Computed values

Au-Bi compound Au₅Bi (R32) / DFT (PBE) / atomic volume: 20.1 Å3/atom
BPS₄ (I222), +2.4% (001) biaxial strain / r2SCAN+D3(BJ) / atomic volume: 22.0 Å3/atom [experiment: unstrained BPS4 (I222): volume 22.15 Å³/atom (diffraction)]
rhombohedral BaTiO3 (R3m), -0.8% biaxial strain in the (10-10) plane / CHGNet 0.3.0+D3(BJ) (machine-learned potential) / atomic volume: 13.1 Å3/atom [experiment: unstrained BaTiO3 (R3m): volume 12.84 Å³/atom (diffraction)]
Ga3AlN2P2 (Cm), -0.8% uniaxial strain along [010] / DFT (r2SCAN) / atomic volume: 15.2 Å3/atom
Ti2GeSi3 (C222), +2.4% uniaxial strain along [001] / DFT (PBE) / atomic volume: 15.0 Å3/atom
HfZrSiTa (Pm) / rev-vdW-DF2 / atomic volume: 19.1 Å3/atom
Al₃As₂Sb (I4̄m2) / PW91 / atomic volume: 25.5 Å3/atom
GaVC₂ (gallium vanadium carbide) (R3m) / DFT (PBE) / atomic volume: 12.4 Å3/atom
ordered PdGe₀.₅Si₀.₅ (Pmc2₁), -1.5% (001) biaxial strain / DFT (PBEsol) / atomic volume: 15.0 Å3/atom
ordered Ga₀.₅Al₀.₅N (P3m1), -1.5% (112̄0) biaxial strain / DFT (r2SCAN) / atomic volume: 10.7 Å3/atom
ordered Mg₀.₂Hg₀.₈S (I4̄), -3% uniaxial strain parallel to [110] / PET-MAD-S 1.6+D3(BJ) (machine-learned potential) / atomic volume: 24.9 Å3/atom
InGaAlN₃ (indium gallium aluminum nitride) (P3m1), pressurized to 3 GPa / PET-OMat-S (machine-learned potential) / atomic volume: 12.5 Å3/atom
HgZnSeTe (Amm2) / DFT (PBEsol) / atomic volume: 24.9 Å3/atom
InTlSe₂ (indium thallium selenide) (I4/mcm) / MACE-MPA-0 (machine-learned potential) / atomic volume: 29.2 Å3/atom [experiment: volume 27.77 Å³/atom (diffraction)]
A15 Ti₃Au / DFT (r2SCAN) / atomic volume: 16.5 Å3/atom [experiment: volume 16.54 Å³/atom (diffraction)]
La₈N₄O₃Se₃ (Pm) / DFT (PBEsol) / atomic volume: 21.6 Å3/atom
ordered Hg₀.₅Zn₀.₅Te (P3m1) / SevenNet-l3i5 (machine-learned potential) / atomic volume: 33.1 Å3/atom
ordered Cd₀.₅Zn₀.₅S (R3m), -1% (101̄0) biaxial strain / PET-OMat-S (machine-learned potential) / atomic volume: 22.8 Å3/atom
Pt-Ni-Ag-Cu compound Pt₂NiAg₂Cu₇ (Pmm2), +1% (001) biaxial strain / DFT-LDA / atomic volume: 12.5 Å3/atom
MoC (molybdenum carbide) (F4̄3m) / DFT (PBEsol) / atomic volume: 12.5 Å3/atom
SnZnS₂ (tin zinc sulfide) (Pm), -3% (010) biaxial strain / rev-vdW-DF2 / atomic volume: 23.7 Å3/atom
InAlTe3 (R-3) / PET-OMAD-S (machine-learned potential) / atomic volume: 29.1 Å3/atom
InGa₆As₇ (indium gallium arsenide) (R3m), pressurized to 8 GPa / DFT (PBEsol) / atomic volume: 21.3 Å3/atom
Zr-Nb compound ZrNb₂ (Fd3̄m) / DFT (PBEsol) / atomic volume: 19.5 Å3/atom